Computed values

r²SCAN gives monoclinic Ag₂CuSn in Pm, #6 (+2.4% (001) biaxial strain, out-of-plane dimension fixed) a density of states within about 0.2 eV of the Fermi energy of 0.279 states/eV per atom and an average in-plane stress (σ_xx + σ_yy)/2 (tensile > 0) of 4.314 GPa. GGA-PBEsol gives hexagonal Co₂PBr in P6̄m2, #187 ((0001) biaxial strain, ε = -1%) (remark: without LO-TO splitting) a highest optical phonon frequency at Γ of 434 1/cm. rev-vdW-DF2 predicts that rhombohedral MnSnS₃ in R3m, #160 has a heat of formation of -0.5 eV per atom. GGA-PBEsol gives trigonal YAlN₂ in P3m1, #156 a V/N of 14 Å^3/atom. AM05 gives orthorhombic TiWAs₂ in Imm2, #44 ((010) biaxial strain, ε = -1%) a theoretical E_g of 0.0 eV. When AlSb (F-43m) is measured, the volume is 28.86 Å³/atom (diffraction). GGA-PBEsol gives wurtzite aluminium antimonide a V/N of 29 Å^3/atom. GGA-PBEsol gives monoclinic Ce₃ZrO₈ in C2/m, #12 (+1.5% (100) biaxial strain, out-of-plane dimension fixed) (remark: doubtful) an electron band mass of 6.29 m_e. GGA-PBE predicts that Ba4SrZr5O15 in Cmmm has an electron band mass of 0.51 m_e. HSE predicts that a 2D form of tungsten(IV) sulfide (WS₂) (uniaxial strain of -0.5% parallel to the shortest primitive vector) has a theoretical E_g of 2.3 eV. r²SCAN gives hexagonal Pb₆Se₅Te in P6̄m2, #187 a theoretical E_g of 1.2 eV. GGA-PBEsol predicts that Ga2AlPAs2 in I-4m2 (-3.6% biaxial strain in the (100) plane, other dimensions held) (remark: doubtful) has a direction-averaged optical dielectric constant of 10.71 and a mean long-wavelength refractive index of 3.273. In experiments on MgSiO3 (enstatite, orthorhombic pyroxene), the bulk modulus is 107.8 GPa (298 K, adiabatic, isotropic average). MACE-MPA-0 (machine-learned potential) predicts that monoclinic magnesium metasilicate (MgSiO₃) in Cm, #8 has an incompressibility of 81 GPa. GGA-PBE predicts that tetragonal ordered InP₀.₈As₀.₂ in I4̄, #82 (at 4 gigapascals) has a change in cell volume of -5.779 %. revTPSS gives tetragonal BaAl₂SnO₆ in I4̄2m, #121 an electron band mass of 0.23 m_e. r²SCAN+rVV10 predicts that ZrSnSSe3 in P3m1 (-2.4% biaxial strain in the (0001) plane) has a harmonic average of the effective mass of holes over crystal directions of 0.487 m_e, a ΔE vs. the undeformed cell of 13.83 meV atom⁻¹ and an average in-plane stress (σ_xx + σ_yy)/2 (tensile > 0) of -3.809 GPa. r²SCAN+rVV10 gives rhombohedral GaInNSb in R3m, #160 a density of states within about 0.2 eV of the Fermi energy of 0.203 states/eV per atom. As measured, Rb2NaAlF6 (Fm-3m) has a = 8.291 Å (single crystal, 293 K, single-crystal X-ray diffraction). GGA-PBEsol predicts that elpasolite Rb₂NaAlF₆ has a density of 3.865 g/cm³, a mean distance to the closest neighbouring atom of 2.106 angstrom, a lattice parameter a of 8.318 angstrom and an average distance from the Na site to its 6 nearest neighbors of 2.325 angstrom. MEAM (force field) gives MnCoNi2 in Pmmm (-1% uniaxial strain along [100]) a ΔE vs. the undeformed cell of 0.757 meV atom⁻¹ and a σ (uniaxial, tension positive) of -2.176 GPa. PET-OMat-S (machine-learned potential) predicts that monoclinic Pt₂Ni₃Cu₅ in C2/m, #12 (remark: without LO-TO splitting) has a highest optical phonon frequency at Γ of 259 1/cm. GGA-PBEsol predicts that a 2D form of CuSnO₂ (uniaxial strain of +1% parallel to the shortest primitive vector) has a ΔE vs. the undeformed cell of 0.534 meV atom⁻¹. SevenNet-0 (machine-learned potential) gives trigonal iron ditelluride (FeTe₂) in P3̄m1, #164 (remark: not the ground state; doubtful: it includes the strain energy of another functional's geometry) an energy relative to the Pnnm phase of 98.24 meV atom⁻¹. Measurements on AgInO2 (R-3m) find an optical gap of 1.9 eV (optical onset). PBE+D3(BJ) gives tetragonal silver indium oxide (AgInO₂) in P4/mmm, #123 a theoretical E_g of 0.0 eV. r²SCAN predicts that tetragonal Ba₂PbSnO₆ in I4/m, #87 (at 6 gigapascals) has a V/N of 14 Å^3/atom. GGA-PBE gives monoclinic K₂Mn₂O₃ in P2₁/c, #14 ((100) biaxial strain, ε = -2.25%) a V/N of 16 Å^3/atom.